Within DFT (r2SCAN), monoclinic InNbO4 is found to have an ε_s of 19.7.
Within r2SCAN+rVV10, CrPTe3 (space group C2/m) is found to have a V/N of 27.5 A^3/atom.
Within hybrid DFT (HSE06), Lu3GaZr2F20 (space group P1) is found to have a calculated smallest direct gap of 8.47 eV.
Within r2SCAN with spin-orbit coupling, alpha-AgGaO2 (space group R-3m) (temperature: 300, doping: 20) is found to have a conductivity effective mass at an electron concentration of 10²⁰ cm⁻³ and 300 K of 0.40 m_e, a power factor S²σ at optimal electron doping at 300 K for a relaxation time of 10 fs of 2.6 μW/(cm K²), a (S²σ)_max for electron doping along the highest-PF axis (CRTA, τ = 10 fs, T = 300 K) of 3.9 μW/(cm K²), a transport effective mass of holes for p = 10²⁰ cm⁻³ at 300 K of 1.02 m_e, a (S²σ)_max for hole doping (CRTA, τ = 10 fs, T = 300 K) of 44.6 μW/(cm K²) and a peak thermoelectric power factor (PF) for holes along the most favourable axis at 300 K with a constant relaxation time of 10 fs of 47.8 μW/(cm K²).
Within DFT (r2SCAN), Nd3CuSnS7 (space group P63) is found to have a high-frequency dielectric constant of 7.03, a lowest zone-center optical phonon frequency of 44 cm⁻¹, a highest Γ-point phonon frequency including LO–TO splitting of 394 cm⁻¹ and an average polar-mode frequency ⟨ω⟩ of 134 cm⁻¹.
Experimentally, PbS (Fm-3m) has a volume of 25.86 Å³/atom (120 K, diffraction). PbS (space group Immm) was studied in DFT (r2SCAN), where its V/N equals 28.5 A^3/atom.
When AuGa2 (Fm-3m) is measured, the superconducting temperature is 1.12 K (C1). Within isotropic Eliashberg theory in PBEsol, AuGa2 (space group Fm-3m) is found to have a T_c (isotropic Migdal–Eliashberg) of 0.8 K.
Within r2SCAN+rVV10, Mg4As2S (space group Fd-3m) is found to have a CBM effective mass of 0.23 m_e.